SCAN run on HgCd3S3Se (space group P3m1) finished: theoretical smallest direct gap = 0.618 eV
DFT (LDA) run on SnGeSeTe (space group R3m) finished: lowest optical phonon at the zone centre (negative if imaginary) = 70.25 cm⁻¹
HSE06@PBE run on Mg2PBr (space group R3m), biaxially strained by -3% in the (11-20) plane, cell otherwise fixed finished: theoretical smallest direct gap = 1.099 eV
DFT-PBE run on GeMoS2Se2 (space group Cm) finished: density of states within about 0.2 eV of the Fermi level = 0.377 states/eV per atom
DFT (LDA) run on Ti4CoAlN2 (space group P-6m2), under 4.5 GPa finished: density of states within about 0.2 eV of the Fermi level = 0.719 states/eV per atom
DFT-PBE run on hcp Ag (space group P63/mmc), starting from hexagonal close packing finished: volume = 17.8 Å³ per atom; vs observed: volume = 17.81 Å³/atom (diffraction)
mBJ run on YLuTa2O8 (space group P2) finished: theoretical band gap = 5.31 eV
DFT-PBEsol run on SnGeSi2O8 (space group Cmm2) (remark: doubtful: it includes the strain energy of another functional's geometry) finished: formation energy = -2.16 eV per atom
DFT-PBE run on Cu2FeH6 (space group Fm-3m) (remark: without LO-TO splitting) finished: highest zone-center phonon = 1893 cm⁻¹
MACE-MPA-0 (machine-learned potential) run on Os2GaP (space group P21) finished: shear modulus (Hill average) = 67.39 GPa, Young's modulus (Hill average) = 180.2 GPa, Poisson's ratio (Hill average) = 0.337, longitudinal speed of sound in a polycrystal = 4.417 km/s, transverse speed of sound in a polycrystal = 2.191 km/s, elastic Debye temperature = 302.1 K
revTPSS run on B2 CoFe (space group Pm-3m) finished: magnetic moment = 2.28 μB per atom; vs observed: saturation moment per atom = 2.35 μB (CuZn type, 0 K, ordered state)
DFT-PBE run on ordered CdS0.5Se0.5, 2D sheet (remark: doubtful) finished: ionization energy = 4.88 eV